* rhombohedral Y4SeS2 (R-3m, #166): r2SCAN meta-GGA average DOS within approximately ±0.2 eV of the Fermi level 0.481 states/eV per atom
* hexagonal BaZnSn (P63/mmc, #194), (11-20) slab, slab thickness = 7.0 Å: r2SCAN meta-GGA average DOS within approximately ±0.2 eV of the Fermi level 0.494 states/eV per atom
* tetragonal TaAl6 (I4/mmm, #139), (101) slab, slab thickness = 8.4 Å: r2SCAN meta-GGA average DOS within approximately ±0.2 eV of the Fermi level 0.545 states/eV per atom
* MgAu2Sn (Fm-3m), (110) surface, 9.5 Å film: optB86b-vdW average DOS within approximately ±0.2 eV of the Fermi level 0.343 states/eV per atom
* rhombohedral IrNi (R-3m, #166), (10-10) slab, slab thickness = 3.8 Å: DFT (PBEsol) average DOS within approximately ±0.2 eV of the Fermi level 1.998 states/eV per atom, spin polarisation of the electronic states near the Fermi level -27.62 %, maximum site-projected spin moment 0.562 μ_B
* monoclinic PdNi2Sn4 (C2/m, #12): DFT (PBEsol) average DOS within approximately ±0.2 eV of the Fermi level 0.378 states/eV per atom
* cubic AgTeF6 (Fm-3m, #225): r2SCAN+SOC average DOS within approximately ±0.2 eV of the Fermi level 0.175 states/eV per atom
* monoclinic HfTaSe2Te2 (P2/m, #10), 2D sheet, 2 ML: rVV10 average DOS within approximately ±0.2 eV of the Fermi level 0.492 states/eV per atom
* tetragonal SrPdCuGe2 (I-4m2, #119), (100) slab, slab thickness = 4.3 Å: r2SCAN meta-GGA average DOS within approximately ±0.2 eV of the Fermi level 0.445 states/eV per atom
* orthorhombic Mg4La2PtAg (Amm2, #38), (110) slab, slab thickness = 5.8 Å: r2SCAN+D3(BJ) average DOS within approximately ±0.2 eV of the Fermi level 0.750 states/eV per atom
* Hf2CuIn (I4/mmm), (100) surface, 8.8 Å film: r2SCAN meta-GGA average DOS within approximately ±0.2 eV of the Fermi level 0.811 states/eV per atom
* hexagonal TaMoN2 (P-6m2, #187), (11-20) slab, slab thickness = 7.2 Å: r2SCAN meta-GGA average DOS within approximately ±0.2 eV of the Fermi level 0.531 states/eV per atom
* Ta3In, (110) slab, approximately 7 Å thick, with Mg on the outermost In sites: mBEEF average DOS within approximately ±0.2 eV of the Fermi level 1.058 states/eV per atom
* Hf2ZnN (R-3m): r2SCAN+SOC average DOS within approximately ±0.2 eV of the Fermi level 0.354 states/eV per atom, average vF 4.855 10⁵ m/s
* ZrAuIn (P-62m), (10-10) surface, 18.7 Å film: DFT-LDA average DOS within approximately ±0.2 eV of the Fermi level 0.718 states/eV per atom
* Mn3Ge (Pm-3m): rev-vdW-DF2 average DOS within approximately ±0.2 eV of the Fermi level 1.125 states/eV per atom, average vF 1.855 10⁵ m/s, spin polarisation of the electronic states near the Fermi level 63.64 %, maximum site-projected spin moment 1.640 μ_B [lab value: Mn3Ge (P63/mmc): ordered moment 2.5 μB (for Mn, roughly, at 100 K, by neutron diffraction, on a powder)]
* NbRu2NiAl2 (Amm2): DFT (PBEsol) average DOS within approximately ±0.2 eV of the Fermi level 0.621 states/eV per atom
* h-ScRuSi, (10-10) slab, slab thickness = 5.9 Å: HSE06 hybrid DFT average DOS within approximately ±0.2 eV of the Fermi level 0.510 states/eV per atom
* trigonal Rh2Pd7 (P-31m, #162), (10-10) slab, slab thickness = 8.2 Å: DFT (PBEsol) average DOS within approximately ±0.2 eV of the Fermi level 2.063 states/eV per atom
* Mg4IrRhGe2 (P-6m2): DFT (PBEsol) average DOS within approximately ±0.2 eV of the Fermi level 0.293 states/eV per atom, Hill shear modulus 59.87 GPa, VRH Young's modulus 150.6 GPa, elastic constant C11 222.7 GPa, elastic constant C12 109.5 GPa, elastic constant C13 45.01 GPa
* Mg4ZnIn5 (P4/mmm), (110) surface, 8.9 Å film: HSE06 hybrid DFT average DOS within approximately ±0.2 eV of the Fermi level 0.355 states/eV per atom
* hexagonal La6RuSn2 (P-62m, #189): optB88-vdW average DOS within approximately ±0.2 eV of the Fermi level 1.179 states/eV per atom
* orthorhombic LaZr2Sn (Cmcm, #63), (001) slab, slab thickness = 8.8 Å: r2SCAN meta-GGA average DOS within approximately ±0.2 eV of the Fermi level 1.290 states/eV per atom
* trigonal Pt2PdSe6 (P-31m, #162): r2SCAN+rVV10 average DOS within approximately ±0.2 eV of the Fermi level 0.238 states/eV per atom
* orthorhombic PdCu5Zn6 (Cmmm, #65), (010) slab, slab thickness = 17.2 Å: r2SCAN meta-GGA average DOS within approximately ±0.2 eV of the Fermi level 0.304 states/eV per atom
* YPdNiIn, (110) slab, approximately 9 Å thick, with Tl on the outermost In sites: HSE06 hybrid DFT average DOS within approximately ±0.2 eV of the Fermi level 0.438 states/eV per atom
* rhombohedral V3W3Ge2 (R32, #155), (10-10) slab, slab thickness = 5.9 Å: DFT (PBEsol) average DOS within approximately ±0.2 eV of the Fermi level 1.044 states/eV per atom
* rhombohedral PtFeO2 (R-3m, #166): TM average DOS within approximately ±0.2 eV of the Fermi level 0.815 states/eV per atom, average vF 2.979 10⁵ m/s, spin polarisation of the electronic states near the Fermi level -8.16 %, maximum site-projected spin moment 3.392 μ_B
* tetragonal MnCo4Ge6 (I-42m, #121), (001) slab, slab thickness = 12.8 Å: r2SCAN meta-GGA average DOS within approximately ±0.2 eV of the Fermi level 0.352 states/eV per atom, spin polarisation of the electronic states near the Fermi level -6.37 %, maximum site-projected spin moment 4.257 μ_B
* tetragonal AgCuSn (I4/mmm, #139): HSE06 hybrid DFT average DOS within approximately ±0.2 eV of the Fermi level 0.253 states/eV per atom
* hexagonal La2Rh3Zn (P63/mmc, #194), (10-10) slab, slab thickness = 4.8 Å: v2-sregTM average DOS within approximately ±0.2 eV of the Fermi level 1.022 states/eV per atom
* hexagonal Ti2Al (P-62m, #189): HSE06 hybrid DFT average DOS within approximately ±0.2 eV of the Fermi level 0.372 states/eV per atom